Computed values

- Rh-Co compound RhCo (space group R-3m), +3.6% isotropic strain within the (11-20) plane: MACE-MPA-0 (machine-learned potential) volume 13.6 Å³/atom
- B2 cobalt monoaluminide: CHGNet 0.3.0 (machine-learned potential) bulk modulus B 170 GPa; vs observed: bulk modulus = 162 GPa (CsCl type)
- K3SbFe2O6 (space group C2/m): PBE+U volume 14.0 Å³/atom
- CuAu-type In0.5Ga0.5P: DFT-r2SCAN volume 22.9 Å³/atom
- terbium nickel antimonide (TbNiSb) (space group F-43m): DFT (LDA) volume 20.0 Å³/atom; vs observed: volume = 21.11 Å³/atom (diffraction)
- Sb2Se3, sheet: DFT-PBEsol reciprocal of the direction-averaged inverse hole effective mass 0.538 mₑ
- RuSi2 (space group Fm-3m): PET-OMat-S (machine-learned potential) lowest optical-branch frequency at the BZ center (negative for an imaginary mode) 270.8 cm⁻¹
- MgO6Si2Zn (space group Cm), -1% [010] uniaxial strain: DFT-PBEsol volume 10.2 Å³/atom
- BiSbSeTe2, sheet, +0.8% uniaxial strain in its plane, at right angles to a shortest lattice vector: MACE-MPA-0 (machine-learned potential) (remark: without LO-TO splitting) highest Γ-point phonon frequency 191 cm⁻¹
- copper diphosphide (space group P2_1/c): DFT-r2SCAN lowest optical-branch frequency at the BZ center (negative for an imaginary mode) 88.47 cm⁻¹
- AsCdHgI (space group R3m): PET-MAD-S 1.6 (machine-learned potential) formation enthalpy -0.28 eV per atom
- InAl2Sb3 (space group I-4m2), on the lattice of GaAl2Sb3: PBE0 calculated smallest direct gap 2.277 eV
- Hf-Zr-W-Cr compound HfZrW2Cr2 (space group Imm2), -0.8% [010] uniaxial strain: DFT-PBEsol lattice parameter a 5.118 Å, lattice constant b 5.227 Å, c-axis lattice parameter 7.271 Å, mass density 12.66 g/cm3, mean nearest-neighbour (NN) spacing 2.712 Å, minimum distance from W to its nearest neighbors 2.578 Å
- titanium molybdenum nitride (TiMoN2) (space group P-6m2): DFT-PBE lowest optical-branch frequency at the BZ center (negative for an imaginary mode) 233.3 cm⁻¹
- scandium indium gallium nitride (Sc2In2GaN5) (space group Cm), under +1.5% shear between [100] and [010]: DFT-PBEsol conduction-band effective mass 0.20 mₑ
- Co8GeSi7 (space group R3): MACE-MPA-0 (machine-learned potential) lowest optical-branch frequency at the BZ center (negative for an imaginary mode) 156.1 cm⁻¹
- magnesium ferrite (space group I4_1/amd): DFT-PBE volume 11.0 Å³/atom; vs observed: MgFe2O4 (P4122): volume = 9.98 Å³/atom (diffraction)
- Co-Ti compound CoTi2 (space group Fm-3m): DFT-r2SCAN (remark: doubtful: it includes the strain energy of another functional's geometry) formation enthalpy 0.04 eV per atom
- Ru-Ni compound Ru3Ni (space group Pmmm), under 7.5 GPa pressure: rev-vdW-DF2 volume 12.8 Å³/atom
- yttrium scandium nitride (YSc4N5) (space group C2/m): DFT-r2SCAN lattice parameter a 10.77 Å, lattice constant b 3.246 Å, c-axis lattice parameter 7.967 Å, mass density 4.639 g/cm3, mean nearest-neighbour (NN) spacing 2.236 Å, β angle of the conventional unit cell 119.5 degrees
- Mo3SeTe7W, two-dimensional crystal, isotropic in-plane strain of +0.5%: DFT-PBE density of states within about 0.2 eV of the Fermi energy 0.263 states/eV per atom
- trisodium antimonide (space group Pmm2), under 1 GPa pressure: DFT-r2SCAN lattice parameter a 3.386 Å, lattice constant b 5.352 Å, c-axis lattice parameter 5.944 Å, mass density 2.940 g/cm3, mean nearest-neighbour (NN) spacing 3.220 Å, minimum distance from Sb to its nearest neighbors 3.183 Å; vs observed: Na3Sb (hexagonal, P63/mmc) at ambient pressure: density = 2.67 g/cm³ (calculated density)
- cassiterite (tin(IV) oxide), under +2.25% shear between [100] and [001]: DFT-PBE mean nearest-neighbour (NN) spacing 2.080 Å, minimum distance from Sn to its nearest neighbors 2.080 Å, longest center-to-vertex distance in the Sn coordination polyhedron 2.100 Å
- ordered PbS0.5Se0.5 (space group R-3m), under 0.5 GPa pressure: DFT-PBEsol (remark: without LO-TO splitting) highest Γ-point phonon frequency 191 cm⁻¹
- cubic perovskite europium titanium oxide, +1% [110] uniaxial strain: DFT-PBE magnetic moment per atom 1.37 μB per atom; vs observed: unstrained EuTiO3 (perovskite, slightly tetragonal at low temperature, I4/mcm): saturation moment per atom = 1.346 μB (powder, SQUID magnetometry)
- Ta2O5 (space group Pmmn): DFT (LDA) mass density 7.863 g/cm3, mean nearest-neighbour (NN) spacing 1.911 Å, lattice parameter a 3.794 Å, lattice constant b 12.87 Å, c-axis lattice parameter 3.822 Å, shortest distance between tantalum and a neighbouring atom 1.881 Å; vs observed: Ta2O5 (L (β), orthorhombic, P21212): density = 8.31 g/cm³ (11-fold superstructure cell, X-ray density)
- Sc-V-Co-Cu compound Sc2V2CoCu (space group P4/mmm): PET-OMat-S (machine-learned potential) C44 60.07 GPa, Poisson's ratio (Voigt–Reuss–Hill average) 0.327, polycrystalline P-wave velocity 5.347 km s⁻¹, polycrystalline transverse sound velocity 2.712 km s⁻¹, θ_D from elastic constants 362.3 K
- La-Ag compound LaAg5 (space group P6/mmm): DFT-PBEsol formation enthalpy -0.16 eV per atom
- cesium iron sulfide (Cs2FeS2) (space group Ibam): DFT (LDA) magnetic moment per atom 0.76 μB per atom
- PbCuTe2 (space group P4/mmm): r²SCAN+D3(BJ) (remark: doubtful) average v_F 5.235 10⁵ m/s
- Li2O (space group Pn-3m): RPBE volume 12.9 Å³/atom; vs observed: Li2O (Fm-3m): volume = 8.23 Å³/atom (diffraction)
- Mo-Ni compound Mo3Ni (space group Pm-3m): PET-OMat-S (machine-learned potential) volume 14.5 Å³/atom